Simulation summary

sodium yttrium pyrophosphate (NaYP2O7) [P21, No. 4] by HSE06 → calculated minimum direct band gap 7.30 eV
Bi4 Sn1 Te7 [P-3m1, No. 164] by HSE06 → calculated minimum direct band gap 0.68 eV
Ba2 Ca1 O6 Se1 [Fm-3m, No. 225] by r2SCAN → calculated minimum direct band gap 3.07 eV
As1 Cl6 Cs2 K1 [Fm-3m, No. 225] by HSE06 → calculated minimum direct band gap 4.32 eV
Br1 Ga2 I1 [P-1, No. 2] by r²SCAN+D4 → calculated minimum direct band gap 0.90 eV
Wadsley–Roth Nb9O21(PO4) [I-4, No. 82] by HSE06 → calculated minimum direct band gap 3.88 eV
Be1 Cs1 F3 [Pm-3m, No. 221] by HSE06 → calculated minimum direct band gap 7.48 eV
Ba1 H2 N2 Ra1 [P4mm, No. 99] by HSE06 → calculated minimum direct band gap 2.29 eV, calculated band gap with SOC 2.16 eV
Br2 N1 Nb1 [Imm2, No. 44] by r²SCAN+rVV10 → calculated minimum direct band gap 0.79 eV
Cs1 Cu1 S3 Zr1 [Cmcm, No. 63] by HSE06 → calculated minimum direct band gap 1.52 eV [experiment: band gap 1.42 eV (diffuse reflectance)]
barium digermanide (BaGe2) [P4332, No. 212] by r2SCAN → calculated minimum direct band gap 0.42 eV [experiment: BaGe2 (orthorhombic, Pnma): band gap 1.0 eV]
Bi1 Ca2 O6 V1 [Cmc21, No. 36] by r2SCAN → calculated minimum direct band gap 3.31 eV